Relaxed structures from a DFT study of Er on Y's site in YOF (R-3m)

They can include metastable forms and reference structures, such as a clean host or a free molecule. Learned potentials proposed many of the starting structures, and made any amorphous part.

A periodic cell (ErF22O22Y21), relaxed in r2SCAN:
66
Lattice="7.5924 -6.5752 0 -7.5924 -2.1917 6.2998 -1.8981 -7.6711 -6.2998" pbc="T T T"
F 0 -8.765 -5.614
Y 3.8 -13.151 -4.56
Y -1.9 -9.861 -4.563
Y 1.895 -9.863 -4.563
O -0.004 -10.956 -4.005
O 3.794 -10.96 -4.006
O -1.899 -7.672 -3.996
O 1.894 -7.67 -4.005
O -0.002 -13.149 -2.292
O -5.698 -9.861 -2.292
O 1.897 -9.865 -2.289
O 5.694 -9.862 -2.292
O -1.899 -9.847 -2.287
O -3.782 -6.582 -2.288
O -0.017 -6.582 -2.29
Y -3.798 -10.954 -1.734
Y -0.003 -10.954 -1.734
Y 3.799 -10.963 -1.734
Y -5.691 -7.669 -1.733
Er -1.899 -7.673 -1.743
Y 1.893 -7.671 -1.733
Y 5.692 -7.669 -1.735
Y -0.005 -4.39 -1.735
F -5.695 -12.052 -0.686
F -1.9 -12.052 -0.686
F 1.902 -12.06 -0.685
F -7.593 -8.765 -0.682
F -3.791 -8.763 -0.697
F -0.008 -8.762 -0.694
F 3.793 -8.766 -0.685
F -1.901 -5.483 -0.689
F 1.893 -5.483 -0.687
F -0.002 -2.187 -0.683
F -1.902 -14.248 0.687
F -3.799 -10.956 0.686
F 0 -10.958 0.682
F -5.692 -7.674 0.686
F -1.9 -7.671 0.662
F 1.897 -7.671 0.687
F 5.692 -7.669 0.686
F -3.797 -4.382 0.687
F -0.001 -4.379 0.684
F 3.79 -4.382 0.685
Y -1.9 -12.054 1.735
Y -7.595 -8.769 1.735
Y -3.797 -8.765 1.733
Y -0.002 -8.766 1.731
Y 3.795 -8.766 1.736
Y -5.695 -5.481 1.736
Y -1.899 -5.479 1.732
Y 1.898 -5.477 1.737
O -1.899 -9.861 2.29
O 1.895 -9.864 2.291
O -7.593 -6.577 2.291
O -3.795 -6.575 2.29
O -0.003 -6.574 2.288
O 3.798 -6.572 2.294
O -1.898 -3.286 2.293
O -3.797 -8.765 4.006
O -0.002 -8.765 4.006
O -5.698 -5.481 4.01
O -1.899 -5.478 4.007
Y -3.797 -6.574 4.565
Y -0.002 -6.575 4.563
Y -5.698 -3.288 4.564
F -1.9 -7.671 5.617

A periodic cell (ErF22O22Y21, charge +2), relaxed in r2SCAN with forces of up to 0.22 eV/Å left:
66
Lattice="7.5924 -6.5752 0 -7.5924 -2.1917 6.2998 -1.8981 -7.6711 -6.2998" pbc="T T T"
F 0.008 -8.74 -5.527
Y 3.954 -13.033 -4.809
Y 1.892 -9.841 -4.565
Y -1.908 -9.812 -4.537
O -0.04 -10.981 -4.045
O 3.845 -10.94 -3.977
O 1.922 -7.641 -3.955
O -1.918 -7.622 -3.898
O 2.917 -13.614 -3.038
O 0.022 -13.186 -2.267
O -1.838 -9.902 -2.255
O -5.706 -9.849 -2.251
O 1.844 -9.819 -2.302
O 5.723 -9.83 -2.234
O 0.01 -6.555 -2.181
Y 0.029 -11.008 -1.726
Y -3.775 -10.937 -1.688
Y 3.746 -10.749 -1.73
Er -1.721 -7.827 -1.661
Y 1.934 -7.616 -1.699
Y 5.746 -7.648 -1.737
Y 0.051 -4.331 -1.75
Y -5.871 -7.793 -1.431
F -2.732 -5.978 -1.375
F 2.047 -12.114 -0.714
F -5.7 -12.036 -0.656
F -1.891 -12.05 -0.657
F 3.784 -8.727 -0.669
F -3.754 -8.615 -0.722
F -7.67 -8.823 -0.59
F 0.071 -8.759 -0.632
F 1.925 -5.422 -0.645
F 0.059 -2.188 -0.633
F -0.221 -4.518 0.542
F -1.814 -7.56 0.645
F -1.827 -14.204 0.678
F 0.071 -10.979 0.657
F -3.795 -10.897 0.692
F 5.724 -7.633 0.678
F -3.646 -4.361 0.651
F 3.858 -4.371 0.687
F -5.709 -7.696 0.781
F 2.026 -7.595 0.791
Y -1.855 -12.017 1.748
Y -5.667 -5.469 1.738
Y 1.856 -5.435 1.73
Y -7.59 -8.769 1.849
Y -3.758 -8.754 1.77
Y 0.063 -8.75 1.753
Y 3.854 -8.819 1.772
Y -1.902 -5.478 1.823
O 1.959 -9.875 2.284
O -1.845 -9.83 2.278
O -7.573 -6.557 2.307
O -3.787 -6.567 2.305
O 0.018 -6.549 2.318
O 3.858 -6.528 2.275
O -1.864 -3.264 2.348
O 0.045 -8.764 4.005
O -3.755 -8.748 4.029
O -5.677 -5.47 4.003
O -1.896 -5.451 4.039
Y 0.009 -6.555 4.549
Y -3.798 -6.553 4.577
Y -5.687 -3.309 4.589
F -1.846 -7.647 5.55

A periodic cell (ErF22O22Y21, charge +4), relaxed in r2SCAN with forces of up to 0.19 eV/Å left:
66
Lattice="7.5924 -6.5752 0 -7.5924 -2.1917 6.2998 -1.8981 -7.6711 -6.2998" pbc="T T T"
F -0.336 -8.579 -5.307
Y 3.605 -13.039 -4.858
Y -1.934 -10.013 -4.585
Y 1.86 -9.824 -4.552
O 1.913 -14.194 -3.976
O -0.004 -10.996 -4.024
O 3.744 -10.969 -3.994
O 1.915 -7.644 -4.015
O -2.346 -7.426 -3.561
O -3.328 -6.828 -2.72
O -0.019 -13.172 -2.286
O -5.695 -9.882 -2.303
O -1.845 -9.83 -2.303
O 1.897 -9.822 -2.275
O 5.713 -9.845 -2.315
O -0.03 -6.637 -2.319
Y 5.727 -7.663 -1.751
Y 0.033 -10.989 -1.75
Y -3.802 -10.934 -1.705
Y 3.831 -10.805 -1.714
Y -5.789 -7.766 -1.721
Y 1.927 -7.641 -1.725
Y -0.017 -4.395 -1.74
Er -1.701 -7.783 -1.44
F 2.235 -12.241 -0.996
F -1.902 -12.065 -0.678
F -7.564 -8.792 -0.684
F 3.853 -8.73 -0.688
F -3.769 -8.631 -0.731
F -2.006 -5.566 -0.731
F 1.851 -5.489 -0.719
F 0.034 -2.233 -0.678
F -5.83 -11.959 -0.593
F 0.062 -8.791 -0.611
F 0.137 -11.05 0.59
F 3.717 -4.35 0.601
F -1.911 -14.366 0.723
F -3.795 -10.937 0.673
F 1.939 -7.664 0.715
F -5.724 -7.646 0.682
F 5.802 -7.6 0.724
F -0.061 -4.418 0.685
F -3.826 -4.342 0.675
F -1.854 -7.699 0.759
Y -1.89 -12.073 1.704
Y -3.771 -8.786 1.726
Y 3.81 -8.759 1.741
Y -7.5 -8.671 1.724
Y -5.672 -5.466 1.721
Y -1.931 -5.488 1.745
Y 1.864 -5.508 1.723
Y 0.05 -8.78 1.772
O -1.85 -9.899 2.273
O 1.917 -9.859 2.334
O -7.591 -6.555 2.304
O -3.802 -6.587 2.271
O -0.02 -6.577 2.319
O -1.916 -3.304 2.316
O -3.78 -8.764 3.977
O 0.007 -8.755 4.023
O -5.714 -5.484 3.963
O -1.946 -5.438 4.022
Y -3.847 -6.56 4.521
Y -0.024 -6.553 4.568
Y -5.717 -3.301 4.577
F -1.938 -7.642 5.517

A periodic cell (ErF22O22Y21, charge -2), relaxed in r2SCAN with forces of up to 0.11 eV/Å left:
66
Lattice="7.5924 -6.5752 0 -7.5924 -2.1917 6.2998 -1.8981 -7.6711 -6.2998" pbc="T T T"
F -0.004 -8.772 -5.61
Y 3.84 -13.138 -4.573
Y -1.9 -9.882 -4.567
Y 1.876 -9.888 -4.574
O -0.008 -10.958 -3.996
O 3.795 -10.951 -4.004
O -1.882 -7.681 -3.981
O 1.897 -7.681 -4.006
O 1.91 -9.865 -2.29
O 5.694 -9.892 -2.275
O -1.893 -9.827 -2.273
O -3.767 -6.589 -2.282
O -0.014 -6.594 -2.271
O 0.006 -13.027 -2.22
O -5.583 -9.936 -2.223
Y -5.787 -7.739 -1.797
Y -3.756 -10.996 -1.726
Y 3.79 -10.988 -1.72
Y 0 -10.914 -1.711
Er -1.917 -7.671 -1.727
Y 1.891 -7.675 -1.737
Y 5.654 -7.702 -1.711
Y 0.019 -4.38 -1.707
F -5.694 -12.07 -0.661
F -1.907 -12.054 -0.659
F 1.923 -12.059 -0.672
F -3.774 -8.758 -0.671
F 0.005 -8.751 -0.662
F 3.778 -8.782 -0.669
F -1.894 -5.507 -0.686
F 1.892 -5.49 -0.674
F 0.005 -2.215 -0.673
F -7.597 -8.778 -0.598
F 1.906 -7.673 0.616
F -1.877 -14.248 0.686
F -3.801 -10.965 0.696
F -0.013 -10.983 0.685
F -5.701 -7.702 0.682
F -1.906 -7.689 0.674
F 5.714 -7.684 0.683
F -3.781 -4.395 0.673
F -0.007 -4.381 0.677
F 3.787 -4.377 0.691
Y -1.887 -12.05 1.739
Y -3.772 -8.779 1.723
Y -5.696 -5.535 1.731
Y -1.935 -5.456 1.74
Y -7.59 -8.785 1.758
Y 0.096 -8.713 1.813
Y 3.699 -8.713 1.819
Y 1.9 -5.6 1.819
O 1.895 -9.999 2.237
O -0.109 -6.517 2.241
O 3.912 -6.513 2.246
O -1.907 -9.88 2.3
O -7.602 -6.597 2.31
O -3.799 -6.604 2.297
O -1.89 -3.28 2.301
O -3.814 -8.772 4.013
O -5.691 -5.496 4.015
O -1.903 -5.5 4.017
O -0.113 -8.841 4.073
Y 0.099 -6.643 4.498
Y -5.696 -3.184 4.499
Y -3.794 -6.569 4.586
F -1.915 -7.67 5.636

A periodic cell (ErF22O22Y21, charge -1, atomic moments summing to 0.6 μB), relaxed in r2SCAN with forces of up to 0.15 eV/Å left:
66
Lattice="7.5924 -6.5752 0 -7.5924 -2.1917 6.2998 -1.8981 -7.6711 -6.2998" pbc="T T T"
F -0.007 -8.762 -5.626
Y -1.903 -9.882 -4.575
Y 1.87 -9.841 -4.57
Y 3.85 -13.117 -4.525
O -0.011 -10.967 -4.011
O 3.717 -10.919 -4.046
O -1.904 -7.746 -4.025
O 1.891 -7.657 -4.015
O -0.01 -13.146 -2.298
O -5.696 -9.87 -2.295
O 1.894 -9.87 -2.292
O -1.898 -9.844 -2.289
O 5.693 -9.781 -2.261
O -3.842 -6.63 -2.259
O 0.039 -6.628 -2.26
Y 3.85 -10.995 -1.782
Er -1.902 -7.619 -1.793
Y -0.06 -4.419 -1.782
Y -3.787 -10.944 -1.729
Y -0.004 -10.947 -1.73
Y -5.712 -7.68 -1.73
Y 1.909 -7.687 -1.739
Y 5.691 -7.643 -1.734
F -5.696 -12.049 -0.691
F -1.902 -12.049 -0.685
F 1.897 -12.049 -0.689
F -7.603 -8.77 -0.685
F -3.786 -8.771 -0.692
F -0.014 -8.766 -0.686
F 3.791 -8.765 -0.681
F -1.903 -5.497 -0.656
F 1.892 -5.478 -0.691
F 0.005 -2.189 -0.687
F -1.899 -14.246 0.629
F -3.8 -10.954 0.676
F -0.002 -10.953 0.676
F -5.689 -7.676 0.672
F -1.901 -7.673 0.656
F 1.895 -7.671 0.681
F 5.688 -7.667 0.68
F -3.782 -4.376 0.671
F -0.007 -4.395 0.667
F 3.782 -4.385 0.672
Y -3.799 -8.773 1.718
Y -0.015 -8.776 1.716
Y 3.801 -8.757 1.726
Y -5.67 -5.466 1.72
Y -1.898 -5.484 1.729
Y 1.905 -5.48 1.721
Y -1.901 -12.12 1.774
Y -7.652 -8.733 1.774
O -1.904 -9.861 2.283
O 1.897 -9.85 2.283
O -3.786 -6.577 2.285
O -0.005 -6.577 2.279
O 3.795 -6.571 2.287
O -7.521 -6.533 2.253
O -1.903 -3.291 2.292
O -3.799 -8.755 4.002
O 0.002 -8.76 3.998
O -5.695 -5.477 4.004
O -1.899 -5.475 4.005
Y -3.809 -6.57 4.567
Y -0.003 -6.569 4.553
Y -5.704 -3.293 4.562
F -1.902 -7.656 5.619

A periodic cell (ErF22O22Y21, charge +3, atomic moments summing to 0.9 μB), relaxed in r2SCAN with forces of up to 0.47 eV/Å left:
66
Lattice="7.5924 -6.5752 0 -7.5924 -2.1917 6.2998 -1.8981 -7.6711 -6.2998" pbc="T T T"
F -0.032 -8.733 -5.54
Y 3.997 -12.995 -4.89
Y 1.874 -9.849 -4.58
Y -1.933 -9.796 -4.535
O -0.061 -10.945 -4.052
O 3.83 -10.965 -4.003
O 1.924 -7.678 -3.981
O -1.971 -7.59 -3.887
O 2.295 -14.037 -3.636
O 3.22 -13.418 -2.81
O 0.049 -13.213 -2.36
O -5.725 -9.854 -2.287
O 1.86 -9.857 -2.313
O 5.685 -9.818 -2.278
O -1.836 -9.868 -2.242
O 0.026 -6.594 -2.235
Y 5.725 -7.651 -1.752
Y -0.028 -4.373 -1.757
Y -3.771 -10.959 -1.715
Y 0.029 -11.01 -1.75
Y 3.768 -10.788 -1.738
Y 1.947 -7.641 -1.744
Er -1.705 -7.794 -1.635
Y -5.902 -7.823 -1.413
F -2.321 -5.738 -1.077
F -3.783 -8.569 -0.769
F 2.042 -12.156 -0.734
F -1.882 -12.073 -0.727
F 3.754 -8.769 -0.677
F 1.878 -5.477 -0.677
F -5.718 -12.084 -0.648
F -7.678 -8.827 -0.612
F 0.125 -8.705 -0.605
F -0.027 -2.166 -0.624
F -1.816 -14.196 0.621
F 0.05 -10.991 0.625
F -3.783 -10.902 0.649
F -0.158 -4.472 0.583
F -1.857 -7.654 0.663
F 5.594 -7.576 0.726
F 3.807 -4.516 0.734
F -3.726 -4.368 0.673
F -5.74 -7.72 0.787
F 2.23 -7.487 0.982
Y 1.732 -5.368 1.65
Y -1.863 -12.009 1.717
Y -5.713 -5.497 1.745
Y -3.764 -2.347 1.746
Y -7.592 -8.782 1.831
Y -3.759 -8.768 1.751
Y 0.04 -8.774 1.754
Y -1.942 -5.502 1.76
O 1.922 -9.906 2.282
O -1.85 -9.845 2.275
O -7.615 -6.576 2.301
O -3.82 -6.579 2.29
O -0.028 -6.562 2.26
O -1.86 -3.282 2.32
O -3.764 -8.759 4.007
O 0.031 -8.766 3.996
O -5.736 -5.494 4.016
O -1.923 -5.46 3.993
Y -3.83 -6.566 4.548
Y -0.003 -6.557 4.49
Y -5.724 -3.332 4.585
F -1.853 -7.629 5.507

A periodic cell (ErF22O22Y21, charge +3, atomic moments summing to 0.9 μB), relaxed in r2SCAN with forces of up to 0.54 eV/Å left:
66
Lattice="7.5924 -6.5752 0 -7.5924 -2.1917 6.2998 -1.8981 -7.6711 -6.2998" pbc="T T T"
F -0.402 -8.557 -5.2
Y 3.589 -13.031 -4.87
Y 1.878 -9.832 -4.531
O 1.933 -14.2 -3.975
O 0.016 -11.027 -4.027
O 3.756 -10.994 -3.982
O 1.937 -7.648 -4.031
O -2.386 -7.396 -3.505
O -3.352 -6.839 -2.674
O -0.014 -13.212 -2.26
O -5.68 -9.902 -2.297
O 5.728 -9.864 -2.289
O -1.834 -9.837 -2.307
O 1.907 -9.831 -2.257
O -0.033 -6.677 -2.312
Y 0.045 -11.021 -1.752
Y 5.75 -7.683 -1.752
Y -3.791 -10.962 -1.71
Y 3.839 -10.792 -1.698
Y -5.807 -7.799 -1.71
Y 1.947 -7.659 -1.731
Y 0.001 -4.413 -1.74
Er -1.664 -7.829 -1.407
F 2.26 -12.265 -1.046
F -1.897 -12.087 -0.667
F -3.757 -8.65 -0.722
F 3.876 -8.733 -0.655
F -2.016 -5.6 -0.731
F 1.862 -5.514 -0.714
F 0.066 -2.253 -0.658
F -7.543 -8.845 -0.649
F 0.072 -8.844 -0.584
F -5.857 -11.932 -0.546
F 0.164 -11.119 0.569
F 3.72 -4.349 0.591
F -1.9 -14.4 0.739
F -3.778 -10.96 0.673
F 1.943 -7.674 0.708
F -5.71 -7.633 0.664
F 5.851 -7.597 0.75
F -0.059 -4.456 0.668
F -3.829 -4.363 0.67
F -1.836 -7.713 0.768
Y -1.872 -12.081 1.72
Y -3.745 -8.805 1.744
Y -7.448 -8.671 1.72
Y -5.662 -5.483 1.748
Y 1.864 -5.53 1.744
Y -0.021 -2.408 1.71
Y 0.06 -8.782 1.797
Y 3.817 -8.778 1.754
Y -1.929 -5.505 1.768
O -1.825 -9.918 2.265
O 1.925 -9.873 2.32
O -7.583 -6.572 2.314
O -3.792 -6.609 2.264
O -0.019 -6.585 2.321
O -1.914 -3.323 2.305
O -3.759 -8.798 3.993
O 0.02 -8.77 4.043
O -5.7 -5.503 3.982
O -1.955 -5.456 4.052
Y -3.841 -6.593 4.509
Y -0.029 -6.571 4.566
Y -5.706 -3.323 4.555
F -1.936 -7.663 5.53

A periodic cell (ErF22O22Y21, charge +2), relaxed in r2SCAN with forces of up to 0.15 eV/Å left:
66
Lattice="7.5924 -6.5752 0 -7.5924 -2.1917 6.2998 -1.8981 -7.6711 -6.2998" pbc="T T T"
F -0.347 -8.566 -5.327
Y 3.624 -13.047 -4.816
Y -1.954 -9.958 -4.544
Y 1.86 -9.819 -4.546
O -0.015 -10.974 -4.028
O 3.747 -10.949 -4.021
O 1.9 -7.642 -4.022
O -2.319 -7.436 -3.638
O -3.329 -6.827 -2.668
O -0.007 -13.173 -2.276
O -5.69 -9.887 -2.31
O -1.849 -9.85 -2.273
O 5.717 -9.854 -2.305
O 1.907 -9.844 -2.27
O -0.01 -6.633 -2.285
Y 0.032 -10.994 -1.754
Y 3.851 -10.854 -1.752
Y -5.757 -7.768 -1.751
Y 5.723 -7.67 -1.76
Y -3.803 -10.946 -1.708
Y 1.93 -7.658 -1.728
Y -0.003 -4.391 -1.728
Er -1.719 -7.776 -1.485
F 2.253 -12.258 -0.98
F -1.901 -12.069 -0.667
F -7.547 -8.798 -0.694
F 3.846 -8.762 -0.697
F -3.786 -8.649 -0.694
F -1.978 -5.545 -0.691
F 1.862 -5.485 -0.697
F 0.035 -2.223 -0.678
F -5.837 -11.944 -0.585
F 0.057 -8.805 -0.613
F 0.144 -11.068 0.582
F 3.726 -4.338 0.606
F -1.897 -14.343 0.684
F -3.798 -10.932 0.663
F -1.858 -7.694 0.735
F 1.931 -7.665 0.695
F -5.746 -7.641 0.693
F 5.769 -7.62 0.683
F -3.829 -4.35 0.675
F -0.055 -4.385 0.694
Y -1.89 -12.061 1.707
Y -3.783 -8.779 1.733
Y 3.795 -8.762 1.731
Y -5.672 -5.473 1.74
Y 1.861 -5.489 1.728
Y 0.036 -8.767 1.768
Y -7.54 -8.673 1.76
Y -1.928 -5.477 1.753
O -1.853 -9.895 2.255
O 1.905 -9.858 2.316
O -7.598 -6.552 2.313
O -3.796 -6.586 2.268
O -0.02 -6.567 2.303
O 3.794 -6.525 2.296
O -1.919 -3.293 2.307
O -3.78 -8.773 3.991
O 0.001 -8.754 4.024
O -5.702 -5.486 3.981
O -1.944 -5.442 4.039
Y -3.834 -6.572 4.524
Y -0.015 -6.559 4.56
Y -5.719 -3.296 4.559
F -1.934 -7.649 5.54

A periodic cell (ErF22O22Y21, charge -2), relaxed in r2SCAN:
66
Lattice="7.5924 -6.5752 0 -7.5924 -2.1917 6.2998 -1.8981 -7.6711 -6.2998" pbc="T T T"
F 0 -8.764 -5.62
Y -1.902 -9.902 -4.564
Y 1.855 -9.825 -4.552
Y 3.896 -13.091 -4.476
O 3.677 -10.896 -4.057
O -0.012 -10.976 -3.999
O -1.902 -7.795 -4.032
O 1.897 -7.652 -3.997
O -0.018 -13.144 -2.283
O -5.693 -9.879 -2.275
O -1.895 -9.851 -2.273
O 1.89 -9.875 -2.276
O 5.694 -9.734 -2.214
O -3.882 -6.658 -2.218
O 0.081 -6.653 -2.217
Y 3.895 -11.025 -1.8
Er -1.899 -7.57 -1.808
Y -0.105 -4.447 -1.801
Y -3.775 -10.936 -1.705
Y 0 -10.939 -1.709
Y -5.729 -7.691 -1.709
Y 1.927 -7.703 -1.725
Y 5.693 -7.623 -1.714
F -5.695 -12.052 -0.675
F -1.9 -12.051 -0.666
F 1.891 -12.049 -0.668
F -7.609 -8.772 -0.67
F -3.785 -8.781 -0.673
F -0.009 -8.771 -0.663
F 3.788 -8.756 -0.653
F 1.9 -5.478 -0.668
F 0.014 -2.18 -0.666
F -1.904 -5.505 -0.608
F -1.895 -14.247 0.614
F -3.804 -10.949 0.683
F 0.002 -10.942 0.687
F -5.677 -7.678 0.681
F -1.899 -7.674 0.672
F 1.892 -7.671 0.699
F 5.684 -7.672 0.694
F -3.771 -4.374 0.684
F -0.012 -4.403 0.678
F 3.775 -4.39 0.681
Y -3.799 -8.78 1.731
Y -0.024 -8.786 1.725
Y 3.806 -8.75 1.741
Y -5.652 -5.456 1.73
Y 1.917 -5.483 1.73
Y -1.9 -12.173 1.824
Y -7.694 -8.706 1.824
Y -1.897 -5.487 1.752
O -7.478 -6.508 2.242
O -1.904 -9.855 2.302
O 1.899 -9.843 2.296
O -3.778 -6.578 2.301
O -0.005 -6.577 2.291
O 3.788 -6.578 2.305
O -1.905 -3.295 2.31
O 0.009 -8.756 4.011
O -3.797 -8.745 4.02
O -5.685 -5.474 4.018
O -1.896 -5.473 4.025
Y -3.817 -6.568 4.59
Y -0.003 -6.568 4.561
Y -5.706 -3.302 4.579
F -1.896 -7.648 5.637

A periodic cell (ErF44O44Y43), relaxed in r2SCAN with forces of up to 0.11 eV/Å left:
132
Lattice="-1.8981 -1.0959 12.5995 -11.3886 2.1917 -6.2998 3.7962 -10.9587 -6.2998" pbc="T T T"
O -7.592 -8.769 -10.296
O -5.71 -7.679 -8.59
O -7.592 -4.385 -8.592
Er -7.592 -8.769 -8.043
Y -3.8 -8.768 -8.034
Y -5.698 -5.487 -8.035
F -1.898 -9.863 -6.985
F -7.593 -6.58 -6.989
F -3.798 -6.577 -6.986
F -9.49 -3.289 -6.985
F -7.593 -8.768 -5.639
F -3.797 -8.768 -5.617
F 0.003 -8.769 -5.615
F -9.49 -5.48 -5.616
F -5.695 -5.481 -5.617
F -1.898 -5.48 -5.616
F -7.593 -2.192 -5.616
F -9.492 1.095 -5.616
Y -5.697 -9.862 -4.571
Y -1.897 -9.864 -4.565
Y 1.904 -9.865 -4.561
Y -7.592 -6.578 -4.569
Y -3.797 -6.577 -4.566
Y 0.001 -6.576 -4.565
Y -9.49 -3.287 -4.565
Y -5.695 -3.289 -4.566
Y -7.593 0 -4.565
O -5.696 -7.673 -4.011
O -1.898 -7.672 -4.009
O 1.9 -7.673 -4.007
O -7.593 -4.385 -4.009
O -3.796 -4.384 -4.009
O -9.492 -1.095 -4.007
O -5.694 -1.096 -4.009
O -5.694 -9.863 -2.296
O -1.896 -9.864 -2.292
O 1.913 -9.87 -2.288
O -7.592 -6.576 -2.295
O -3.796 -6.576 -2.293
O 0.003 -6.577 -2.292
O -9.491 -3.286 -2.292
O -5.694 -3.288 -2.293
O -1.898 -3.288 -2.293
O -11.388 0.015 -2.287
O -7.593 0 -2.292
O -3.796 0 -2.293
Y -9.49 -7.672 -1.737
Y -5.694 -7.672 -1.737
Y -1.897 -7.672 -1.736
Y 1.902 -7.676 -1.734
Y -7.593 -4.384 -1.736
Y -3.796 -4.384 -1.736
Y 0 -4.384 -1.736
Y -9.492 -1.092 -1.734
Y -5.694 -1.096 -1.736
Y -1.897 -1.096 -1.736
F -7.592 -8.768 -0.686
F -3.796 -8.768 -0.685
F 0.002 -8.768 -0.685
F -9.49 -5.48 -0.686
F -5.694 -5.48 -0.685
F -1.898 -5.48 -0.685
F -7.593 -2.192 -0.685
F -3.795 -2.192 -0.685
F 0 -2.192 -0.685
F -9.497 1.1 -0.694
F 0.002 -10.96 0.682
F -9.489 -7.673 0.684
F -5.695 -7.673 0.683
F -1.898 -7.672 0.684
F -7.592 -4.384 0.683
F -3.796 -4.384 0.684
F 0 -4.383 0.684
F -9.491 -1.095 0.682
F -5.694 -1.096 0.684
F -1.897 -1.096 0.685
Y -7.594 -8.77 1.735
Y -3.797 -8.768 1.735
Y 0.001 -8.768 1.734
Y -9.49 -5.48 1.734
Y -5.695 -5.481 1.735
Y -1.898 -5.479 1.735
Y -11.389 -2.191 1.733
Y -7.593 -2.192 1.734
Y -3.796 -2.192 1.735
Y -0.001 -2.191 1.737
O -5.696 -9.864 2.293
O -1.898 -9.863 2.291
O 1.899 -9.864 2.289
O -7.593 -6.578 2.292
O -3.797 -6.576 2.291
O 0 -6.576 2.291
O -9.491 -3.288 2.29
O -5.694 -3.288 2.291
O -1.898 -3.287 2.293
O -11.389 0.001 2.288
O -7.593 0.001 2.29
O -3.793 0 2.293
O -3.798 -8.769 4.008
O 0 -8.767 4.007
O -5.697 -5.482 4.008
O -1.899 -5.478 4.008
O -11.388 -2.192 4.006
O -7.593 -2.192 4.007
O -3.797 -2.191 4.008
Y -1.898 -9.863 4.564
Y -3.797 -6.576 4.564
Y 0 -6.575 4.564
Y -9.491 -3.288 4.564
Y -5.695 -3.289 4.564
Y -1.898 -3.284 4.565
Y -11.389 0 4.562
Y -7.592 0 4.563
Y -3.792 0.001 4.566
F 0.001 -10.959 5.616
F -1.898 -7.672 5.615
F -7.593 -4.386 5.614
F -3.796 -4.384 5.614
F -0.001 -4.382 5.614
F -9.491 -1.096 5.614
F -5.694 -1.096 5.614
F -1.891 -1.093 5.603
F 0 -6.575 6.983
F -5.694 -3.288 6.983
F -1.898 -3.287 6.982
F -7.593 -0.001 6.983
Y -3.796 -4.384 8.034
Y -5.694 -1.096 8.034
Y -1.896 -1.095 8.028
O -1.898 -5.48 8.591
O -3.795 -2.192 8.59
O -1.898 -1.096 10.304

A periodic cell (ErF44O44Y43, charge +2), relaxed in r2SCAN:
132
Lattice="-1.8981 -1.0959 12.5995 -11.3886 2.1917 -6.2998 3.7962 -10.9587 -6.2998" pbc="T T T"
O -7.617 -8.722 -10.236
O -5.699 -7.681 -8.519
O -7.582 -4.378 -8.529
Y -5.649 -5.467 -8.067
Er -7.444 -8.93 -8.019
Y -3.772 -8.77 -8.016
F -8.417 -7.074 -7.624
F -1.904 -9.852 -6.951
F -3.785 -6.555 -6.968
F -9.538 -3.248 -6.997
F -5.933 -5.636 -5.78
F -7.531 -8.682 -5.669
F -9.38 -5.466 -5.662
F -3.83 -8.775 -5.616
F 0.03 -8.772 -5.619
F -1.889 -5.494 -5.606
F -7.598 -2.207 -5.62
F -9.537 1.104 -5.587
Y 2.042 -9.779 -4.839
Y -5.714 -9.86 -4.553
Y -1.969 -9.817 -4.551
Y -3.815 -6.594 -4.573
Y -0.012 -6.564 -4.584
Y -5.72 -3.279 -4.558
Y -7.601 -6.582 -4.5
Y -9.472 -3.284 -4.55
Y -7.605 0 -4.543
O -3.861 -4.426 -4.055
O -5.693 -7.672 -3.974
O -1.918 -7.683 -4.016
O 1.933 -7.699 -3.974
O -7.58 -4.385 -3.976
O -9.489 -1.103 -3.999
O -5.719 -1.112 -3.979
O 1.018 -10.32 -3.033
O -5.717 -9.873 -2.286
O -1.928 -9.902 -2.262
O -7.591 -6.579 -2.282
O -3.787 -6.587 -2.287
O -0.058 -6.529 -2.32
O -9.471 -3.291 -2.272
O -5.689 -3.286 -2.272
O -1.944 -3.301 -2.325
O -11.379 -0.062 -2.294
O -7.589 -0.004 -2.268
O -3.814 -0.005 -2.264
Y -9.475 -7.665 -1.77
Y -0.042 -4.337 -1.753
Y -1.913 -1.12 -1.759
Y -5.69 -7.684 -1.716
Y -1.916 -7.671 -1.734
Y 1.831 -7.476 -1.728
Y -7.58 -4.384 -1.709
Y -3.814 -4.402 -1.745
Y -9.467 -1.135 -1.717
Y -5.696 -1.102 -1.701
F -7.596 -8.778 -0.676
F -3.804 -8.773 -0.68
F 0.12 -8.833 -0.741
F -9.489 -5.478 -0.673
F -5.692 -5.495 -0.681
F -1.907 -5.477 -0.677
F -3.789 -2.204 -0.655
F -0.036 -2.19 -0.693
F -9.495 1.05 -0.693
F -7.539 -2.174 -0.631
F -9.44 -7.651 0.639
F -1.843 -7.705 0.648
F -5.7 -7.685 0.7
F -7.591 -4.385 0.701
F -3.797 -4.391 0.694
F -0.008 -4.364 0.695
F -9.489 -1.109 0.695
F -1.893 -1.06 0.688
F -0.046 -10.986 0.756
F -5.574 -1.026 0.805
Y -3.799 -8.776 1.733
Y 0.005 -8.758 1.747
Y -5.683 -5.499 1.717
Y -1.877 -5.497 1.725
Y -3.788 -2.278 1.743
Y -11.391 -2.186 1.73
Y -0.005 -2.204 1.738
Y -7.576 -8.77 1.759
Y -9.473 -5.455 1.754
Y -7.594 -2.191 1.754
O -5.712 -9.86 2.317
O -1.9 -9.862 2.296
O 1.895 -9.867 2.277
O -7.595 -6.585 2.29
O -3.771 -6.589 2.277
O 0.031 -6.582 2.281
O -9.493 -3.289 2.308
O -5.694 -3.309 2.292
O -1.909 -3.294 2.296
O -11.403 0.017 2.27
O -7.614 0.01 2.297
O -3.747 0.037 2.3
O -3.799 -8.769 4.01
O 0.004 -8.758 4.002
O -5.683 -5.503 3.987
O -1.883 -5.482 4.002
O -11.401 -2.179 4.002
O -7.602 -2.198 4.014
O -3.841 -2.197 4.039
Y -1.911 -9.848 4.55
Y -3.778 -6.584 4.561
Y 0.015 -6.576 4.577
Y -9.495 -3.262 4.58
Y -5.724 -3.337 4.57
Y -1.905 -3.307 4.567
Y -11.41 0.004 4.569
Y -7.655 -0.007 4.58
Y -4.014 -0.129 4.841
F 0.014 -10.95 5.524
F -1.888 -0.942 5.541
F -1.893 -7.675 5.611
F -7.562 -4.41 5.633
F -3.806 -4.405 5.604
F -0.008 -4.402 5.632
F -9.517 -1.096 5.635
F -5.809 -1.159 5.692
F -1.919 -3.224 6.937
F -0.001 -6.602 7.01
F -5.698 -3.299 7.009
F -7.622 0.003 7.015
Y -3.826 -4.394 8.007
Y -1.9 -1.103 8.039
Y -5.738 -1.12 8.096
O -1.908 -5.453 8.565
O -3.805 -2.2 8.59
O -1.904 -1.099 10.296
